Computed values

DFT-r2SCAN run on Na4Al3Si3O12Br in P-43n finished: density = 2.47 g/cm³, energy above competing phases = -23 meV/atom, cohesive energy = 5.70 eV/atom
r2SCAN+rVV10 run on K2 Mg1 Se4 Si1 in I-42m finished: volume = 26 Å³/atom
DFT-r2SCAN run on La2 Li1 O6 Rh1 in P2_1/c finished: computed band gap = 0.0 eV
HSEsol run on Ba1 Cu2 Se5 Tl2 in P222_1 finished: computed least direct gap = 0.44 eV, density = 6.89 g/cm³, energy above competing phases = 35 meV/atom
DFT-r2SCAN run on H1 La1 Mn1 Si1 in P4/nmm finished: net moment = 0.0 μB/atom
r2SCAN+rVV10 run on Cl9 Mo2 Rb3 in R3m finished: energy of formation = -1.8 eV/atom
r2SCAN+rVV10 run on Ag1 Cl2 Cs1 in Amm2 finished: volume = 29 Å³/atom; vs experimental value: Ag1 Cl2 Cs1 (Cmcm): volume 29.84 Å³/atom (diffraction)
DFT-r2SCAN run on Sr2HoRuO6 in P21/c finished: energy of formation = -2.8 eV/atom